CaPdSb (P63/mmc, No. 194) / r2SCAN / theoretical energy gap: 0.00 eV
Ru3Ni2Cu (P4mm, No. 99), on the lattice of Co3Ni2Cu / vdW-DF-C09 / theoretical energy gap: 0.00 eV
Mg3VO4 (Cmmm, No. 65) / revTPSS / theoretical energy gap: 1.13 eV
C4O6 (P21/c, No. 14) / DD-RSH-CAM+SOC / theoretical energy gap: 7.16 eV
BeCd2SSe2 (Imm2, No. 44) / PBEsol+D3(BJ) / theoretical energy gap: 1.02 eV
VTi2Si3C6 (P3m1, No. 156), at 6 GPa / HSE06 / theoretical energy gap: 0.00 eV
VO2 (Fmm2, No. 42), on the lattice of TaO2 / SOGGA / theoretical energy gap: 0.00 eV [expt.: unstrained VO2 (monoclinic M1, P21/c): band gap 0.6 eV]
Ba2CaUO6 (Fm-3m, No. 225) / mTASK / theoretical energy gap: 2.82 eV
Cs2HfBr5I (I4mm, No. 107), -1% biaxial strain in the (110) plane / r2SCAN / theoretical energy gap: 3.06 eV
Bi3O4I (P4/mmm) / DD-RSH-CAM / theoretical energy gap: 2.36 eV
RaMnSO6 (P312, No. 149), at 6 GPa / HSE12s / theoretical energy gap: 4.10 eV
Co2Si3 (P-4c2, No. 116) / PBEsol / theoretical energy gap: 0.00 eV